DFT results

| compound | symmetry | functional | result | experiment |
|---|---|---|---|---|
| Ga3Cu4La2Si | P-4m2 | r2SCAN meta-GGA | elastic shear modulus 43.6 GPa; Young's modulus E 114 GPa; Poisson's ratio 0.30; density ρ 7.09 g cm⁻³; bulk modulus 96.6 GPa; universal elastic anisotropy (A_U) 0.47 | - |
| GaMnNb | Imma | r2SCAN meta-GGA | resistivity–mean free path product along the worst axis 52.1 ×10⁻¹⁶ Ω m² | - |
| AuLaBaS3 | Pnma | r²SCAN+rVV10 | calculated minimum direct band gap with spin-orbit coupling 1.68 eV | - |
| spinel Ga2ZnO4 | Fd-3m | r2SCAN meta-GGA | elastic tensor component C11 271 GPa; elastic tensor component C12 161 GPa; elastic tensor component C44 119 GPa | - |
| NbSc2Ba3O9 | P-3m1 | r2SCAN meta-GGA | magnetic polarization J 0.055 T; spin polarization at the Fermi level -98 % | - |
| C2H8AsNO3 | P2_1 | r²SCAN+rVV10 | hole eff. mass (a direction) 1.5 mₑ; hole effective mass along [010] 19 mₑ; hole effective mass along the c axis 21 mₑ | - |
| Ni(OH)2 | P-3m1 | HSE06 hybrid DFT | maximum absolute site-projected moment within Ni spheres 1.73 Bohr magnetons | ordered moment 2 μB (beta, brucite type, powder, for Ni, neutron diffraction) |
| Y2Ni16Zn | R3m | r2SCAN meta-GGA | ħω_p 2.93 eV; rms electron group velocity at E_F 1.87 ×10⁵ m/s; ρ·λ 16.4 ×10⁻¹⁶ Ω m²; minimum plasma frequency 2.76 eV; maximum plasma frequency 3.01 eV; resistivity–mean free path product along the best axis 15.7 ×10⁻¹⁶ Ω m² | - |
| ZnHgRbF6 | C2/m | r2SCAN meta-GGA | volume 17 Å3/atom | - |
| GaAu3Ba3 | C2/m | r2SCAN meta-GGA | ħω_p 2.28 eV; rms electron group velocity at E_F 3.20 ×10⁵ m/s; ρ·λ 32.7 ×10⁻¹⁶ Ω m²; minimum plasma frequency 1.76 eV; maximum plasma frequency 2.57 eV; resistivity–mean free path product along the best axis 26.7 ×10⁻¹⁶ Ω m² | - |
| MnCr2Ti3P6O24 | P1 | r²SCAN+U shifted to the HSE06 gap | calculated onset energy in excess of the band gap E_g 0.01 eV; direct absorption edge (α = 10 μm⁻¹) 4.69 eV; absorption coefficient at 589 nm from direct transitions 4.8 per μm; ideal PCE at 0.5 μm absorber thickness (direct transitions only) 21.3 % | - |
| SnMgSc2C | P4/mmm | r2SCAN meta-GGA | incompressibility 98 GPa | - |